Simulation summary

boron arsenide in P6_3/mmc, two-dimensional crystal, 1-layer-thick film; DFT-r2SCAN; calculated band gap: 1.0 eV [observed: bulk BAs (zincblende, F-43m): band gap = 1.82 eV]
Sn3GeSi2 in Imm2, (0 1 0) surface plane, 8.6 Å film with H-terminated surfaces; PBE+D3(BJ); calculated smallest direct gap: 0.181 eV
titanium phosphide in P6_3/mmc, (11-20) surface plane, film thickness 6.9 Å; DFT-PBEsol; density of states within about 0.2 eV of the Fermi level: 0.678 states/eV per atom
AuZnGa intermetallic in P-62m; SevenNet-0 (machine-learned potential); elastic constant C11: 99.71 GPa; elastic constant C12: 88.83 GPa; elastic constant C13: 65.04 GPa; elastic constant C33: 65.33 GPa; elastic constant C44: -0.99 GPa
Co2PtNi9 intermetallic in P-3m1; PET-OMat-S (machine-learned potential); volume: 11 Å³ per atom
ordered ZnS0.8Se0.2 in R3m, (11-20) surface plane, film thickness 7.8 Å; DFT-PBE; electron affinity: 3.7 eV
tantalum phosphide in I4_1md, vanadium atom occupying a Ta lattice site, 1 out of 18; LAK (remark: doubtful: it includes the strain energy of another functional's geometry); substitution energy: 0.5 eV
ordered Cd0.5Zn0.5O in P-4m2, neutral point defect Cu_i, periodic cell with 32 atoms; revPBE+D3(BJ); calculated widest gap near the Fermi level: 0.318 eV; calculated gap between filled and empty levels: 0.000 eV
ScInGa2O6 in Cm; DFT-PBEsol; mean electron effective mass: 0.29 electron masses
LaLuCO in R3m, (11-20) surface, 7.1 Å film; revPBE+D3(BJ) (remark: doubtful: it includes the strain energy of another functional's geometry); surface energy: 1.8 J/m²
BiAsSb6Se12 in Pm; DFT-HSE06 (remark: doubtful: the step to a band edge, which was taken from another method's bands, may not hold here); calculated band gap: 0.2 eV
chalcopyrite CuAlS2 in I-42d, (110) surface, 9.4 Å film; DFT-PBE; ionization potential: 5.5 eV
α-quartz silica in P3_221, (0001) surface plane, film thickness 5.5 Å; DFT-HSE06; calculated smallest direct gap: 5.142 eV [observed: bulk SiO2 (P42/mnm): optical gap = 8.75 eV (single crystal, 290 K, optical absorption threshold)]
CoPtNi intermetallic in P2/m; EAM (force field); volume: 12 Å³ per atom
Ni3Ga intermetallic in Pm-3m; DFT-PBE; formation energy: -0.3 eV per atom
rutile manganese(II) fluoride in P4_2/mnm; r2SCAN+rVV10; calculated widest gap near the Fermi level: 2.880 eV; calculated gap between filled and empty levels: 2.880 eV [observed: band gap = 9.0 eV (rutile)]
MoSiC2 in P6_3mc, (10-10) surface plane, film thickness 5.4 Å; DFT-PBEsol; work function: 4.6 eV
CdO in Fm-3m; DFT-PBE; volume: 14 Å³ per atom [observed: volume = 12.95 Å³/atom (diffraction)]
Au2In3Sn in R3m; DFT-PBEsol; lattice constant a: 4.648 Å; lattice constant c: 22.77 Å; density: 10.02 g/cm³; mean distance to the nearest neighbour: 2.832 Å; shortest distance between two atoms: 2.817 Å
KLi3PbO4 (potassium lithium lead oxide) in P-1; DFT-r2SCAN; formation energy: -1.7 eV per atom
CuGaAl4O8 in F-43m, neutral O vacancy (next to 3 Al and 1 Ga), 28-atom cell; DFT (LDA); density of states within about 0.4 eV of the Fermi level: 0.052 states/eV per atom
CeNi2SiGe in I4mm; DFT-PBE; lowest optical phonon at the zone centre (negative if imaginary): 73.19 cm⁻¹
Sc3TiN4 (scandium titanium nitride) in Pm-3m; rSCAN (remark: doubtful: it includes the strain energy of another functional's geometry); formation energy: -2.1 eV per atom
CoNiSi4 (cobalt nickel silicide) in P4/mmm, neutral point defect Vac_Ni, supercell size: 24 atoms, reference: pure elements; DFT-r2SCAN; formation energy: 2.9 eV
chromium antimony trisulfide in P3m1, two-dimensional crystal, 1-layer-thick film; DFT (LDA) (remark: doubtful: it includes the strain energy of another functional's geometry); formation energy: -0.3 eV per atom
VTaC2 (vanadium tantalum carbide) in P4/mmm, (1 1 0) surface plane, film thickness 4.4 Å; DFT-PBE; mean distance to the nearest neighbour: 2.077 Å; distance between the film's outermost nuclei: 2.217 Å; shortest distance between two atoms: 2.041 Å
ZrWTe8 in P422, (100) surface, 13.2 Å film; DFT-PBE; work function: 4.7 eV
ordered GaP0.6As0.4 in R3m; DFT-PBEsol; calculated band gap: 1.0 eV [observed: GaP0.6As0.4 (alloy, F-43m): band gap = 2.1 eV (300 K)]
ordered GeS0.5Se1.5 in C2, point defect Br_Se (site 1 of 2), +2% biaxial strain in the (100) plane ({001} in the parent tetragonal cell), 1/18 doping; DFT-PBE; substitution energy: 0.5 eV
TiGeSi in C2/c, (1 0 0) surface plane, film thickness 8.5 Å; DFT-PBE (remark: doubtful: it includes the strain energy of another functional's geometry); surface energy: 1.5 J/m²
HfIrSi2 (hafnium iridium silicide) in Pmn2_1, (0 1 0) surface plane, film thickness 11.5 Å; DFT-PBEsol (remark: doubtful: it includes the strain energy of another functional's geometry); surface energy: 1.9 J/m²
CaS in F-43m, As substituting for S, 1 in 16; WC (remark: doubtful: it includes the strain energy of another functional's geometry); substitution energy: 3.7 eV